Q: What does DFT-PBE give for SiO₂ [P6₃22, No. 182] (-1.2% biaxial strain in the (0001) plane)?
A: The hole eff. mass (directional harmonic avg.) is 1.716 m0.

Q: What does DFT-PBE give for Zn₂SnGeO₆ [R3, No. 146] (+1.5% biaxial strain in the (10-10) plane)?
A: The average electron effective mass is 0.19 m0.

Q: What does PET-MAD-S 1.6 (machine-learned potential) give for AlB₅N₄P₂ [P3m1, No. 156] (remark: doubtful: it includes the strain energy of another functional's geometry)?
A: The E_f is -0.26 eV atom⁻¹.

Q: What does GW (G0W0 from PBE) give for SiSn [F4̄3m, No. 216]?
A: The computed band gap Eg is 0.90 eV.

Q: What does SevenNet-0 (machine-learned potential) give for TiNbMo2 [Imm2] (-2.25% biaxial strain in the (001) plane)?
A: The strain-induced change in total energy is 9.786 meV per atom and the average of the two in-plane principal stresses (tension taken as positive) is -4.295 GPa.

Task: estimate the DFT (LDA) result for Ti₅RuAlC₃ [R3m, No. 160] (+3% uniaxial strain along [0001], other dimensions held).
Answer: DOS within ~0.2 eV of EF 0.462 states/eV per atom, strain-induced change in total energy 11.64 meV per atom and uniaxial stress (tension positive) 9.764 GPa

Task: estimate the PET-MAD-S 1.6 (machine-learned potential) result for a two-dimensional crystal of In₂SeS.
Answer: average in-plane Young's modulus of the sheet 53.65 N/m

Q: What does DFT-PBE give for HfMoB4 [Pmmm]?
A: The DOS within ~0.2 eV of EF is 0.357 states/eV per atom.

Task: estimate the GW (G0W0 from PBEsol) result for W3MoSe8 [Pmm2].
Answer: computed smallest direct gap 1.460 eV

Task: estimate the DFT-PBEsol result for AgCrSSe [R3m] (+0.5% uniaxial strain along [0001]).
Answer: lattice parameter a 3.574 Å, unit-cell edge length c 20.47 Å, mass density 5.962 g/cm³, average nearest-neighbor distance 2.416 Å, min. Ag–1NN distance 2.389 Å and d_max from Ag to its first coordination shell 2.389 Å

Q: What does DFT-PBE give for a sheet of In4Se3S (+2.4% biaxial strain in its plane) (remark: doubtful)?
A: The electron affinity is 4.80 eV.

Q: What does PET-OMat-S (machine-learned potential) give for ScInN2 [R-3m] (-3.6% biaxial strain in the (0001) plane) (remark: without LO-TO splitting)?
A: The top zone-centre optical mode is 597 cm⁻¹.

Task: estimate the DFT (r2SCAN) result for Pb₂ZrTiO₆ [P4mm, No. 99] (+1.2% biaxial strain in the (001) plane).
Answer: hole eff. mass (directional harmonic avg.) 0.574 m0

Task: estimate the SevenNet-0+D3(BJ) (machine-learned potential) result for GeSiC₂ [P4̄m2, No. 115].
Answer: volume per atom 11.1 Å^3/atom

Q: What does hybrid DFT (HSE06) give for InGa₄As₅ [R3m, No. 160]?
A: The computed band gap Eg is 0.86 eV.
In experiments on Ga0.8In0.2As (alloy, F-43m), the band gap is 1.13 eV (film, 300 K, direct, epitaxial single crystal on (100) GaAs, n = 1e17 to 1e18 cm-3, electroreflectance).

Q: What does PET-OMat-S (machine-learned potential) give for InAlSb₂ [P3m1, No. 156] (on the lattice of GaAlSb2) (remark: without LO-TO splitting)?
A: The top zone-centre optical mode is 326 cm⁻¹.

Q: What does DFT-PBE give for monoclinic HfO2 [P21/c] (at 5 GPa)?
A: The volume per atom is 11.5 Å^3/atom.
Experiment gives HfO2 (P21/c) at ambient pressure a volume of 11.53 Å³/atom (diffraction).

Task: estimate the PET-MAD-S 1.6 (machine-learned potential) result for cassiterite (SnO₂) (+0.5% biaxial strain in the (001) plane).
Answer: lowest Γ-point phonon frequency excluding acoustic modes (imaginary reported as negative) 114.5 cm⁻¹

Q: What does DFT (r2SCAN) give for TlInV2O8 [P-1]?
A: The largest local spin magnetic moment μ_spin is 0.000 Bohr magnetons.

Q: What does DFT-PBE give for Na₂Bi₂S₃Se [Imm2, No. 44]?
A: The lattice parameter a is 5.725 Å, the lattice parameter b is 5.795 Å, the unit-cell edge length c is 11.95 Å, the mass density is 5.354 g/cm³, the average nearest-neighbor distance is 2.838 Å and the min. S–1NN distance is 2.802 Å.

Task: estimate the DFT-PBE result for tetragonal perovskite BaTiO₃ (+1% biaxial strain in the (001) plane).
Answer: strain-induced change in total energy 1.927 meV per atom and average of the two in-plane principal stresses (tension taken as positive) 2.319 GPa

Q: What does MACE-MPA-0 (machine-learned potential) give for corundum-type Mg4Ta2O9 [P-3c1] (-2.4% biaxial strain in the (11-20) plane)?
A: The volume per atom is 10.8 Å^3/atom.
Measurements on unstrained Mg4Ta2O9 (P-3c1) find a volume of 10.82 Å³/atom (diffraction).

Task: estimate the DFT-PBEsol result for MnCoFe₆ [Pmm2, No. 25] (at 16 GPa).
Answer: lattice parameter a 3.808 Å, lattice parameter b 4.808 Å, unit-cell edge length c 4.168 Å, mass density 9.769 g/cm³, average nearest-neighbor distance 2.353 Å and min. Mn–1NN distance 2.360 Å

Q: What does GFN1-xTB (tight binding) give for Al₂PAs [R3m, No. 160] (-0.5% biaxial strain in the (0001) plane)?
A: The strain-induced change in total energy is 0.497 meV per atom and the average of the two in-plane principal stresses (tension taken as positive) is -0.754 GPa.

Task: estimate the PET-OMat-S (machine-learned potential) result for In₃GaAsSb₃ [Cm, No. 8] (+1.5% uniaxial strain along [100]).
Answer: volume per atom 33.3 Å^3/atom

Q: What does DFT (r2SCAN) give for Li₃SrAlTe₄ [P4̄3m, No. 215] (-1% biaxial strain in the (001) plane)?
A: The average electron effective mass is 0.33 m0.

Task: estimate the DFT-PBE result for Cs₂AgCrCl₆ [P3̄m1, No. 164] (-1% uniaxial strain along [11-20]).
Answer: volume per atom 31.1 Å^3/atom

Task: estimate the HSEsol result for Ba₂SnPbO₆ [P4/mmm, No. 123] (at 10 GPa) (remark: doubtful: the step to a band edge, which was taken from another method's bands, may not hold here).
Answer: computed band gap Eg 1.17 eV

Q: What does DFT (LDA) give for a two-dimensional crystal of WMoTe₄?
A: The IP is 5.02 eV.

Q: What does DFT-PBEsol give for cubic GaAs (-1% biaxial strain in the (110) plane)?
A: The volume per atom is 22.4 Å^3/atom.
Experiment gives unstrained GaAs (F-43m) a volume of 22.59 Å³/atom (diffraction).

Task: estimate the SevenNet-l3i5 (machine-learned potential) result for InAl4P5 [R3m].
Answer: K0 74 GPa

Task: estimate the PET-OMat-S (machine-learned potential) result for cubic CaZrO3 [Pm-3m] (at 2.5 GPa).
Answer: polycrystalline longitudinal sound velocity 8.101 km/s, polycrystalline transverse sound velocity 4.461 km/s and elastic-constant Debye temperature TD 615.1 K